First-principles data

With r2SCAN, we obtain for SnGe2SiO8 in C2/m, no. 12 a lattice parameter along the a axis of 8.781 angstrom, a unit-cell parameter b of 5.852 angstrom, a unit cell dimension c of 4.471 angstrom, a crystal density of 6.073 g cm⁻³, an average nearest-neighbor distance ⟨dNN⟩ of 1.841 angstrom and a β (conventional cell) of 91.04 deg.
With optPBE-vdW, we obtain for BaLa2Ag in P4mm, no. 99 a D(E) averaged from about 0.2 eV below to about 0.2 eV above EF of 1.346 states/eV per atom and a ⟨vF⟩ of 2.626 10⁵ m/s.
With HSE06, we obtain for ScAu4Al in F-43m, no. 216 (remark: without LO-TO splitting) a highest-frequency Γ mode without LO–TO splitting of 245 cm^-1.
With PBEsol, we obtain for Pb7S2Se2Te3 in C2/m, no. 12 a calculated band-gap energy of 0.27 eV.
Calculations on TiVGe in P4/nmm, no. 129 with MS0 yield a D(E) averaged from about 0.2 eV below to about 0.2 eV above EF of 0.526 states/eV per atom.
Calculations on Ca2PdO4 in Cmmm, no. 65 with r2SCAN (remark: doubtful) yield a mh* (harmonic average over directions) of 1.636 m_0.
Calculations on Ag2AsS3 in Imm2, no. 44 with HSE06 (remark: doubtful: it relaxed to a cell whose proportions differ from the given one's by over 8%; without LO-TO splitting) yield a highest-frequency Γ mode without LO–TO splitting of 397 cm^-1.
With r2SCAN, we obtain for YScInN3 in P3m1, no. 156 a lattice parameter along the a axis of 3.340 angstrom, a unit cell dimension c of 8.019 angstrom, a crystal density of 6.232 g cm⁻³, an average nearest-neighbor distance ⟨dNN⟩ of 2.323 angstrom, a smallest first-neighbour distance of indium of 2.339 angstrom and a maximum first-shell In–neighbour separation r_max of 2.365 angstrom.
With HSE06, we obtain for Cd2SnS2Te in P3m1, no. 156 a cell volume per atom of 31.6 A^3/atom.
With M06-2X, we obtain for Ga2Al2P3Sb in Cm, no. 8 a calculated band-gap energy of 3.46 eV.
With HISS, we obtain for AgGaCl3Br in P1, no. 1 (uniaxial strain ∥ [100]: -1%) a calculated band-gap energy of 5.39 eV.
With HSE06, we obtain for BaMgAl3 in I-4m2 a compression modulus of 48 GPa.
Calculations on BaAsPN4 in Cc with r2SCAN yield a mh* (harmonic average over directions) of 2.392 m_0.
Measurements on PdCoO2 (delafossite, R-3m) at ambient pressure find a resistivity of 2100 μΩ cm (along c, 298 K). Measurements on PdCoO2 (R-3m) at ambient pressure find a resistivity of 3.65 μΩ cm (in the basal plane, 300 K, four top contacts). With PBEsol, we obtain for delafossite PdCoO2 in R-3m (at 5 GPa) an ab-plane electron-phonon resistivity at room temperature of 2.558 micro-ohm cm, a 300 K lattice-scattering resistivity along c of 522.3 micro-ohm cm, an electron-phonon coupling strength λ of 0.049 and a mean free path of electrons at room temperature of 55.42 nm.
With r2SCAN, we obtain for TiTa2B4 in Immm a lattice parameter along the a axis of 3.098 angstrom, a unit-cell parameter b of 3.272 angstrom, a unit cell dimension c of 13.93 angstrom, a crystal density of 10.65 g cm⁻³ and an average nearest-neighbor distance ⟨dNN⟩ of 2.035 angstrom.
Calculations on SrPb4S5 in Immm with GAM (remark: doubtful) yield an electron effective mass of 0.43 m_0.
Calculations on MgLaLuSiO6 in R3, no. 146 with r2SCAN yield a cell volume per atom of 10.7 A^3/atom.
With WC, we obtain for LaPdP in P6_3/mmc, no. 194 a D(E) averaged from about 0.2 eV below to about 0.2 eV above EF of 0.334 states/eV per atom.
Calculations on LiAgZnGeTe4 in I-4, no. 82 with PBEsol yield a compression modulus of 38 GPa.
With PBEsol, we obtain for LiKMoO4 in I-4, no. 82 an elastic modulus C33 of 29.77 GPa, an elastic modulus C44 of 3.48 GPa, a Poisson's ratio (Voigt–Reuss–Hill average) of 0.407, a longitudinal acoustic velocity (polycrystalline average) of 3.508 km s⁻¹, a polycrystalline shear wave velocity of 1.389 km s⁻¹ and a Debye characteristic temperature from elastic data of 176.1 K.
With r2SCAN, we obtain for CsCuCdS2 in Cmme a formation energy per atom of -0.90 eV atom⁻¹.
With r2SCAN, we obtain for CsNaSn2Cl6 in R3, no. 146 a cell volume per atom of 33.3 A^3/atom.
Calculations on BaCaPtGa in R3m with PBEsol yield a compression modulus of 23 GPa.
With r2SCAN, we obtain for Al3N2P in Imm2 a formation energy per atom of -1.15 eV atom⁻¹.